| formula | symmetry | case | theory | remark | result | experiment |
|---|---|---|---|---|---|---|
| CaZnSn | F-43m, cubic | - | r2SCAN meta-GGA | - | density of states within about 0.2 eV of the Fermi energy 0.109 states/eV per atom | - |
| Cs<sub>2</sub>Na<sub>2</sub>Mg<sub>3</sub>CdSb<sub>4</sub> | Cm, monoclinic | - | r2SCAN meta-GGA | - | hole effective mass (harmonic mean over directions) 0.670 mₑ; enthalpy of mixing ΔH<sub>mix</sub> from the P-3m1 end members CsNaCd<sub>2</sub>Sb<sub>2</sub> and CsNaMg<sub>2</sub>Sb<sub>2</sub> 1.738 meV per atom | - |
| CaSnAs<sub>2</sub>O<sub>8</sub> | C2/m, monoclinic | neutral vacancy on the oxygen sublattice (site 3 of 3), cell size N<sub>atoms</sub> = 48 | HSE06 hybrid DFT | - | average outward displacement of the defect's nearest neighbors -0.419 Å; greatest distance moved by any host atom 0.756 Å | - |
| IrSn | P-3m1, trigonal | substitutional tantalum on the tin site, 1/18 substitution | r2SCAN meta-GGA | - | substitution energy -0.14 eV | - |
| AlNbC<sub>2</sub> | R-3m, rhombohedral | (11-20) facet, film thickness 7.8 Å | mBEEF | doubtful | density of states within about 0.2 eV of the Fermi energy 0.299 states/eV per atom | - |
| SrMg5 | P6/mmm | Pb substituting for Mg (6-fold site), 3.33% Pb | r2SCAN meta-GGA | - | density of states within about 0.4 eV of the Fermi energy 0.515 states/eV per atom | - |
| TaFeGe | P6<sub>3</sub>mc, hexagonal | (11-20) facet, film thickness 4.1 Å | HSEsol | - | density of states within about 0.2 eV of the Fermi energy 0.342 states/eV per atom; spin polarization around the Fermi energy 19.56 %; highest spin magnetic moment among all atomic sites 3.164 μB | - |
| Nb<sub>2</sub>CoRh | C2/m, monoclinic | - | HSE06 hybrid DFT | - | theoretical bandgap energy 0.00 eV | - |
| AuCu | Pmma | neutral Au vacancy, 32-atom cell | DFT (PBEsol) | - | density of states within about 0.4 eV of the Fermi energy 0.293 states/eV per atom | - |
| HfSnS<sub>4</sub> | Imma, orthorhombic | - | HSE06@PBE | - | theoretical bandgap energy 1.20 eV | - |
| Ta<sub>3</sub>MoS<sub>7</sub>Se | R3m, rhombohedral | neutral nitrogen interstitial defect, cell size N<sub>atoms</sub> = 36 | TASK | - | density of states within about 0.4 eV of the Fermi energy 0.324 states/eV per atom | - |
| NpPd<sub>2</sub>Ge<sub>2</sub> | I4/mmm, tetragonal | (1 0 0) facet, film thickness 4.1 Å | HSE06 hybrid DFT | - | density of states within about 0.2 eV of the Fermi energy 0.534 states/eV per atom; spin polarization around the Fermi energy 9.83 %; highest spin magnetic moment among all atomic sites 3.798 μB | - |
| Nb<sub>2</sub>VW | Fm-3m, cubic | (1 1 0) facet, film thickness 4.5 Å | r2SCAN meta-GGA | - | electron work function 4.45 eV | - |
| 4Hb-TaSe<sub>2</sub> | P6<sub>3</sub>/mmc, hexagonal | substitutional nitrogen on the selenium site (site 1 of 2), 1/24 substitution | PET-OMAD-S (machine-learned potential) | doubtful: it includes the strain energy of another functional's geometry | substitution energy 0.00 eV | - |
| rhombohedral BaBiO<sub>3</sub> | R-3, rhombohedral | (11-20) facet, film thickness 6.2 Å | DFT (PBEsol) | - | theoretical minimum vertical band gap 1.037 eV | - |
| Sr<sub>2</sub>CaPd<sub>4</sub>In<sub>3</sub> | P-4m2, tetragonal | neutral vacancy on the indium sublattice (5-fold site), 30-atom supercell, referenced to the pure elements | HSE06 hybrid DFT | doubtful: it includes the strain energy of another functional's geometry | formation energy E<sub>f</sub> 1.36 eV | - |
| hexagonal HoFe₃BC | P6₃/mmc | - | PET-OMat-S (machine-learned potential) | - | transverse elastic wave velocity in the polycrystal 3.486 km s⁻¹; Θ<sub>D</sub> (elastic) 527.0 K | - |
| Cd<sub>2</sub>ZnSeTe<sub>2</sub> | Cmc2<sub>1</sub>, orthorhombic | (1 0 0) facet, film thickness 6.6 Å | r2SCAN+D3(BJ)-ATM | - | theoretical bandgap energy 2.12 eV | - |
| Ti<sub>4</sub>PdS<sub>8</sub> | I-4m2, tetragonal | (1 1 0) facet, film thickness 9.9 Å | DFT-LDA | - | electron work function 5.64 eV | - |
| Mg<sub>3</sub>Y<sub>3</sub>Pt<sub>2</sub>Al | P-62m, hexagonal | - | r2SCAN meta-GGA | - | heat of formation -0.75 eV per atom | - |
| WIrCo<sub>2</sub> | - | (010) thin film, approximately 9 Å in thickness, {10-10}-oriented with respect to the parent hexagonal axes | PBEsol+DMFT | - | largest persistent d-electron local moment in the paramagnet 0.319 μB; largest unscreened (instantaneous) d-shell local moment 1.496 μB; quasiparticle mass enhancement 1.324 | - |
| Ba2CoGe2O7 | P-421m | - | PBEsol+DMFT | - | largest persistent d-electron local moment in the paramagnet 2.876 μB; largest unscreened (instantaneous) d-shell local moment 2.898 μB | - |
| In<sub>4</sub>Ag<sub>7</sub>AuBi<sub>2</sub>Sb<sub>2</sub> | Cm, monoclinic | - | r2SCAN meta-GGA | doubtful: the cell and its end members may not have kept one structure | enthalpy of mixing ΔH<sub>mix</sub> from the Amm2 end members In<sub>2</sub>Au<sub>4</sub>BiSb and In<sub>2</sub>Ag<sub>4</sub>BiSb 0.613 meV per atom | - |
| SrSc<sub>4</sub>Zn<sub>5</sub> | - | (110) thin film, roughly 7 angstroms thick, using the ordered phase's crystallographic axes, outermost strontium atoms replaced by barium | vdW-DF3-opt1 | - | density of states within about 0.2 eV of the Fermi energy 0.918 states/eV per atom | - |
| TaNiP | Pnma, orthorhombic | (1 0 0) facet, film thickness 9.1 Å | PBEsol+DMFT | - | largest persistent d-electron local moment in the paramagnet 0.066 μB; largest unscreened (instantaneous) d-shell local moment 0.999 μB; quasiparticle mass enhancement 1.103 | - |
| MAX-phase Ti<sub>2</sub>AlN | - | (10-10) facet, film thickness 12.8 Å | DFT (PBEsol) | - | E<sub>surf</sub> 2.83 J/m^2 | - |
| Fe5Ni6Ge | - | (001) film, about 10 Å thick (on the ordered crystal's own axes) | HSE06 hybrid DFT | - | electron work function 4.47 eV | - |
| Ba<sub>5</sub>LaO<sub>6</sub> | C2/m, monoclinic | neutral helium interstitial defect, cell size N<sub>atoms</sub> = 36 | r2SCAN meta-GGA | - | greatest distance moved by any host atom 0.122 Å | - |
| YScZn<sub>6</sub> | P4/mmm, tetragonal | substitutional silver on the zinc site (next to 2 Sc, 2 Y and 10 Zn), 1/24 substitution | r2SCAN meta-GGA | - | density of states within about 0.4 eV of the Fermi energy 0.266 states/eV per atom | - |
| TaPt<sub>2</sub> | I4/mmm, tetragonal | - | MACE-MPA-0 (machine-learned potential) | - | V/N 16.5 Å^3/atom | TaPt2 (Cmcm): volume = 15.90 Å³/atom (diffraction) |
| Hf<sub>2</sub>PdNi<sub>3</sub>Al<sub>2</sub> | P3m1, trigonal | (11-20) facet, film thickness 8.2 Å | HSE06 hybrid DFT | - | theoretical bandgap energy 0.00 eV | - |
| La2SnI2 | P-3m1 | neutral Ar interstitial, 35-atom cell, from the pure elements | SCAN | doubtful: it includes the strain energy of another functional's geometry | formation energy E<sub>f</sub> 0.89 eV | - |